Simulation summary

1. Cd4OS3 in P-43m: HSE06 a-axis lattice thermal conductivity at 300 K (BTE, HSE06) 8.14 W/m-K, b-axis lattice thermal conductivity at 300 K (HSE06, phonon BTE) 8.14 W/m-K, κL along c at 300 K (HSE06, phonon BTE) 8.14 W/m-K, κ-weighted median phonon MFP (HSE06, BTE, 300 K) 108.9 nm, average isotopically pure lattice thermal conductivity at 300 K (BTE, HSE06) 8.40 W/m-K, HSE06-BTE ratio of four-phonon to total scattering for heat-conducting modes at T = 300 K 23.5 %
2. AgInSeS in I212121: HSE06 a-axis lattice thermal conductivity at 300 K (BTE, HSE06) 1.08 W/m-K, b-axis lattice thermal conductivity at 300 K (HSE06, phonon BTE) 1.48 W/m-K, κL along c at 300 K (HSE06, phonon BTE) 1.45 W/m-K, κ-weighted median phonon MFP (HSE06, BTE, 300 K) 56.5 nm, average isotopically pure lattice thermal conductivity at 300 K (BTE, HSE06) 1.34 W/m-K, HSE06-BTE ratio of four-phonon to total scattering for heat-conducting modes at T = 300 K 30.6 %
3. zircon-type LuVO4 in I41/amd: HSE06 a-axis lattice thermal conductivity at 300 K (BTE, HSE06) 5.97 W/m-K, b-axis lattice thermal conductivity at 300 K (HSE06, phonon BTE) 5.97 W/m-K, κL along c at 300 K (HSE06, phonon BTE) 7.39 W/m-K, κ-weighted median phonon MFP (HSE06, BTE, 300 K) 26.5 nm, average isotopically pure lattice thermal conductivity at 300 K (BTE, HSE06) 6.45 W/m-K, HSE06-BTE ratio of four-phonon to total scattering for heat-conducting modes at T = 300 K 7.0 % [measured: thermal conductivity 8 W/(m K) (single crystal, along c, undoped, approximate literature average)]
4. Zn2Sn2AsP3 in C2: HSE06 a-axis lattice thermal conductivity at 300 K (BTE, HSE06) 26.75 W/m-K, b-axis lattice thermal conductivity at 300 K (HSE06, phonon BTE) 23.41 W/m-K, κL along c at 300 K (HSE06, phonon BTE) 26.26 W/m-K, κ-weighted median phonon MFP (HSE06, BTE, 300 K) 538.5 nm, average isotopically pure lattice thermal conductivity at 300 K (BTE, HSE06) 27.11 W/m-K, HSE06-BTE ratio of four-phonon to total scattering for heat-conducting modes at T = 300 K 10.0 % [measured: ZnSnP1.5As0.5 (alloy, I-42d): thermal conductivity 2.2 W/(m K) (300 K, flash thermal diffusivity)]
5. SrSn(PO4)2 in C2/c: HSE06 a-axis lattice thermal conductivity at 300 K (BTE, HSE06) 1.81 W/m-K, b-axis lattice thermal conductivity at 300 K (HSE06, phonon BTE) 3.35 W/m-K, κL along c at 300 K (HSE06, phonon BTE) 2.44 W/m-K, κ-weighted median phonon MFP (HSE06, BTE, 300 K) 22.3 nm, average isotopically pure lattice thermal conductivity at 300 K (BTE, HSE06) 2.58 W/m-K, HSE06-BTE ratio of four-phonon to total scattering for heat-conducting modes at T = 300 K 11.7 %
6. Pt2Se3 in R-3m: HSE06+D3 (remark: without scattering by electrons; metallic, and in good metals electrons carry most of the heat; the lattice part leaves out scattering by electrons, so may be too high) a-axis lattice thermal conductivity at 300 K (BTE, HSE06) 29.82 W/m-K, b-axis lattice thermal conductivity at 300 K (HSE06, phonon BTE) 29.82 W/m-K, κL along c at 300 K (HSE06, phonon BTE) 2.68 W/m-K, lattice thermal conductivity along the most conductive direction at 300 K from the Boltzmann transport equation with HSE06 29.82 W/m-K, average isotopically pure lattice thermal conductivity at 300 K (BTE, HSE06) 21.94 W/m-K
7. MgAl2O4 spinel in Fd-3m: HSE06 a-axis lattice thermal conductivity at 300 K (BTE, HSE06) 36.10 W/m-K, b-axis lattice thermal conductivity at 300 K (HSE06, phonon BTE) 36.10 W/m-K, κL along c at 300 K (HSE06, phonon BTE) 36.10 W/m-K, κ-weighted median phonon MFP (HSE06, BTE, 300 K) 88.9 nm, average isotopically pure lattice thermal conductivity at 300 K (BTE, HSE06) 36.67 W/m-K, HSE06-BTE ratio of four-phonon to total scattering for heat-conducting modes at T = 300 K 2.5 % [measured: thermal conductivity 14.6 W/(m K) (spinel, 300 K), thermal conductivity 15.1 W/(m K) (spinel, ceramic)]
8. MnSb2O6 in P321: HSE06 (remark: without scattering by spins) a-axis lattice thermal conductivity at 300 K (BTE, HSE06) 9.17 W/m-K, b-axis lattice thermal conductivity at 300 K (HSE06, phonon BTE) 9.17 W/m-K, κL along c at 300 K (HSE06, phonon BTE) 7.44 W/m-K, average isotopically pure lattice thermal conductivity at 300 K (BTE, HSE06) 8.66 W/m-K, lattice thermal conductivity along the most conductive direction at 300 K from the Boltzmann transport equation with HSE06 9.17 W/m-K